{"compound": "Ti4Co3IrAs4 (titanium cobalt iridium arsenide)", "space_group": "P-43m, No. 215", "method": "LDA+U", "calculated band gap E_g [eV]": 0.78}
{"compound": "krypton", "space_group": "P63/mmc, No. 194", "system": "at 8 GPa", "method": "RS-DDH+SOC", "calculated band gap E_g [eV]": 10.82, "experiment": "Kr (solid, Fm-3m) at ambient pressure: band gap 11.7 eV (20 K, optical absorption)"}
{"compound": "WAg12", "space_group": "Im-3", "method": "DFT-LDA", "calculated band gap E_g [eV]": 0.00}
{"compound": "CsBrF6", "space_group": "R-3m", "method": "AM05", "calculated band gap E_g [eV]": 3.62}
{"compound": "SnAgCs2Br5Cl", "space_group": "I4mm, No. 107", "method": "PBEsol+D3(BJ)", "calculated band gap E_g [eV]": 0.00}
{"compound": "ordered MnAl1.5Ga1.5", "space_group": "C222, No. 21", "method": "v2-sregTM", "calculated band gap E_g [eV]": 0.00}
{"compound": "Ti5CoSi2 (titanium cobalt silicide)", "space_group": "P-4m2, No. 115", "method": "optB86b-vdW", "calculated band gap E_g [eV]": 0.00}
{"compound": "Zr-Co-Pd-Al compound Zr3Co2PdAl3", "space_group": "P-62m, No. 189", "method": "DFT (PBEsol)", "calculated band gap E_g [eV]": 0.00}
{"compound": "TiPtTe4 (titanium platinum telluride)", "space_group": "P-3m1, No. 164", "method": "BEEF-vdW", "calculated band gap E_g [eV]": 0.00}
{"compound": "Mn-Ga compound Mn5Ga", "space_group": "Cmmm, No. 65", "method": "DFT-LDA", "calculated band gap E_g [eV]": 0.00}
{"compound": "stannite ZnCu2SiTe4", "space_group": "I-42m, No. 121", "system": "ε_biax = +2.4% in the (001) plane", "method": "HSE06 hybrid DFT", "calculated band gap E_g [eV]": 0.99, "experiment": "unstrained ZnCu2SiTe4 (stannite, I-42m): band gap 1.47 eV (300 K, direct)"}
{"compound": "KCdCrBr6", "space_group": "P312", "system": "+1% biaxial strain in the (0001) plane, other dimensions held", "method": "r2SCAN meta-GGA", "calculated band gap E_g [eV]": 2.17}
{"compound": "HfTaZr2Ge2 (hafnium tantalum zirconium germanide)", "space_group": "P4mm, No. 99", "method": "HSE06 hybrid DFT", "calculated band gap E_g [eV]": 0.00}
{"compound": "rock-salt SnTe", "space_group": "Fm-3m", "method": "HSE06 hybrid DFT", "calculated band gap E_g [eV]": 0.24, "experiment": "band gap 0.18 eV (NaCl type, 300 K)"}
{"compound": "rhenium(VI) chloride", "space_group": "P-31m, No. 162", "method": "r²SCAN+rVV10", "calculated band gap E_g [eV]": 0.00}
{"compound": "B2 lead monotelluride", "system": "at 1.5 GPa", "method": "DFT-LDA", "calculated band gap E_g [eV]": 0.00, "experiment": "PbTe (Fm-3m) at ambient pressure: band gap 0.29 eV (powder, diffuse reflectance)"}